Computed values

Br substituting for S in 1T-VS2 (P-3m1) (1 in 18) was studied in rVV10, where its substitution energy E_sub equals -0.47 eV.

Within hybrid DFT (HSE06), sulfur at the oxygen position (SO) (next to 2 Sn and 2 Zn) in Zn4HfSnO8 (P2/m) (1 in 16) is found to have a substitution energy E_sub of 2.74 eV.

Silver at the platinum position (AgPt) (site 4 of 4) in HfMn2Pt9 (P4/mmm) (2.78% Ag) was studied in DFT (r2SCAN), where its mean density of states in a window of roughly ±0.4 eV centred on E_F equals 0.619 states/eV per atom, its spin polarisation of the electronic states near the Fermi level equals 17.92 %, its cell spin magnetic moment equals 36.9 Bohr magnetons and its highest spin moment of any atom equals 4.185 Bohr magnetons.

A (11-20)-oriented surface of magnesium cyanamide (MgCN2) (P63/mmc) (6.5 Å film) was studied in SCAN+rVV10, where its electron affinity (EA) equals 1.88 eV.

Within vdW-DF, a 2D sheet of Nb3S4 (P-3m1) (2 layers) is found to have a mean density of states in a window of roughly ±0.2 eV centred on E_F of 0.310 states/eV per atom.

The (010) surface of Sc2S3 (Fddd) (5.1 Å film) was studied in DFT (LDA), where its VBM depth below vacuum equals 5.95 eV.

Neutral nickel on the iron site (NiFe) (next to 7 Fe, 4 Ga and 3 Ni) in Fe4NiGa2 (R-3m) (28-atom cell) was studied in r2SCAN+rVV10, where its mean density of states in a window of roughly ±0.4 eV centred on E_F equals 0.555 states/eV per atom, its spin polarisation of the electronic states near the Fermi level equals -31.35 %, its cell spin magnetic moment equals 38.86 Bohr magnetons and its highest spin moment of any atom equals 2.783 Bohr magnetons.

Within hybrid DFT (HSE06), RbNbI4Cl2 (P-1) (remark: doubtful) is found to have an effective mass of electrons of 1.07 mₑ.

N substituting for O in Li3SrNb4O12 (Im-3) (1 in 24) was studied in DFT (r2SCAN), where its mean density of states in a window of roughly ±0.4 eV centred on E_F equals 0.111 states/eV per atom.

Within DFT (r2SCAN), the neutral phosphorus vacancy (VP) (site 3 of 4) in Ga5AlP6 (Pmm2) (24-atom cell, from the pure elements) is found to have a formation enthalpy of 3.87 eV.

Within hybrid DFT (HSE06), N substituting for S in Rb2TaSCl5 (I4mm) (1 in 4) is found to have a substitution energy E_sub of 3.18 eV.

Within HSEsol+SOC, a (11-20)-oriented surface of LaYPS (R3m) (4.0 Å film) is found to have a calculated bandgap of 0.00 eV.

A neutral Fe-on-Rh antisite in Nb6FeRh (Pm-3) (32-atom cell) was studied in OFR2, where its mean density of states in a window of roughly ±0.4 eV centred on E_F equals 0.839 states/eV per atom.

Within DFT (r2SCAN), sulfur at the phosphorus position (SP) in In3P2O8 (I-43d) (1 in 8) is found to have a length of lattice vector a of 11.26 Å, an average nearest-neighbor distance at the 4-coordinate dopant site of 1.483 Å and a change in cell volume per atom of 2.640 %.

A (100)-oriented surface of TiWNi2Si2 (P21/m) (12.1 Å film) was studied in optB86b-vdW, where its mean density of states in a window of roughly ±0.2 eV centred on E_F equals 0.700 states/eV per atom.

BaVSn2F8 (P-1) was studied in HISS, where its calculated bandgap equals 2.73 eV.

Bismuth at the sulfur position (BiS) (site 3 of 3) in mohite (dicopper tin trisulfide) (1 in 18) was studied in hybrid DFT (HSE06), where its calculated energy gap between occupied and unoccupied states equals 0.000 eV.

Within DFT (r2SCAN), the (10-10) surface of Nb10Ge7 (P-31m) (13.4 Å film) is found to have a surface energy σ of 1.97 J/m^2.

Within DFT (r2SCAN), a (110)-oriented surface of Hf2MnRh (P4/mmm) (6.7 Å film) (remark: doubtful) is found to have a workfunction of 4.09 eV.

BaSr4Ca4 (I4/mmm) was studied in DFT (r2SCAN), where its mean density of states in a window of roughly ±0.4 eV centred on E_F equals 1.202 states/eV per atom.

Within rev-vdW-DF2, InSiTe3 (P-31m) is found to have an arithmetic mean of the Voigt and Reuss shear moduli of 15.09 GPa, a Hill-averaged Young's modulus of 38.05 GPa, a stiffness matrix element C11 of 72.20 GPa, a stiffness matrix element C12 of 23.75 GPa, a stiffness matrix element C13 of 11.01 GPa and a stiffness matrix element C33 of 29.88 GPa.

A (110)-oriented surface of ordered NbW0.5Mo0.5 (Fm-3m) (9.0 Å film) was studied in DFT (LDA), where its mean density of states in a window of roughly ±0.2 eV centred on E_F equals 0.909 states/eV per atom.

Within LAK, the neutral phosphorus vacancy (VP) in MgCuPI (Pmm2) (32-atom cell, from the pure elements) (remark: doubtful: it includes the strain energy of another functional's geometry) is found to have a formation enthalpy of 1.02 eV.

Within hybrid DFT (HSE06), selenium at the oxygen position (SeO) (site 1 of 2) in aluminum oxide (Al2O3) (Pbcn) (1 in 24) is found to have a calculated widest gap in the density of states around E_F of 5.172 eV and a calculated energy gap between occupied and unoccupied states of 5.172 eV. Experimentally, undoped Al2O3 (R-3c) has a band gap of 8.8 eV.